r²SCAN+rVV10 gives MgSi2B2O8 [P-1] an average volume per atom of 8.6 Å³/atom.
r²SCAN, averaged at 300 K, over all directions predicts that SrNdCuS3 [Pnma] has a direction-averaged hole mass of 1.51 mₑ.
r²SCAN+rVV10 predicts that Y3TaN4 (010) [Cmmm] has an E_surf of 1.53 J m⁻².
DFT-r2SCAN gives BaZrGe3O9 (11-20) [P-6c2] an ionization potential (IP) of 7.01 eV.
DFT-r2SCAN gives hydrogen in an interstitial position (H(i)) in Mo3Si4 [I4/mmm] a single-atom hydrogen binding energy in the host of -0.40 eV, a relaxation volume Ω_rel of an interstitial hydrogen atom of 3.0 Å3 and a net spin moment change of the simulation cell after inserting one hydrogen atom of 0.00 μ_B.
DFT-r2SCAN predicts that TaSn2 [Fddd] has an average volume per atom of 22.3 Å³/atom. In the lab, it shows a volume of 22.04 Å³/atom (diffraction).
DFT-HSE06 predicts that Tb3AuO6 [P-1] (remark: 4f levels left out) has a calculated min. direct gap of 3.57 eV and a calculated electronic band gap Eg with SOC included of 3.49 eV.
r²SCAN+rVV10 gives K3La(PO4)2 [P2_1/m] an E_f of -2.88 eV atom⁻¹.